- thallium yttrium niobium oxide TlYNbO₂ in P1: r2SCAN average volume per atom 18 A^3/atom
- intermetallic Co₂ZnAl in Fm3̄m: r2SCAN heat of formation -0.2 eV atom⁻¹
- F6 H1 Li1 Ti1 in P1: r2SCAN theoretical direct gap Eg^dir 5.07 eV
- ScSbN in C2/m, no spin: r²SCAN+rVV10 heat of formation -1.3 eV atom⁻¹
- lithium lanthanum vanadium oxide Li₂LaV₂O₆ in P4/mmm, (210) surface plane: r2SCAN γ_surf 1.2 J/m²
- Be4HgZnP4 in P-4m2: r2SCAN heat of formation -0.2 eV atom⁻¹
- cupric telluride in P3̄m1, non-spin-polarized: r²SCAN+rVV10 heat of formation -0.1 eV atom⁻¹; vs expt.: CuTe (Pmmn): formation enthalpy -23.19 kJ/mol, or -0.1202 eV/atom (powder, 298 K, high-speed emf)
- lithium magnesium manganese germanide LiMgMn₂Ge₂ in P4mm: r2SCAN density 4.62 g/cm^3, formation energy with respect to competing phases 27 meV atom⁻¹, atomisation energy per atom 3.19 eV atom⁻¹, total DOS at the Fermi energy 0.36 per eV per atom
- indium aluminum arsenide InAl₂As₃ in I4̄2d: r²SCAN+rVV10 heat of formation -0.5 eV atom⁻¹
- β-MnO2 in P42/mnm: HSE06 theoretical electronic band gap 2.2 eV; vs expt.: band gap 0.26 eV (β)
- cesium thallium manganese chloride CsTlMnCl₆ in F4̄3m: HSEsol average volume per atom 29 A^3/atom
- manganese monophosphide in P6₃/mmc: r2SCAN average volume per atom 15 A^3/atom; vs expt.: MnP (Pnma): volume 12.34 Å³/atom (diffraction)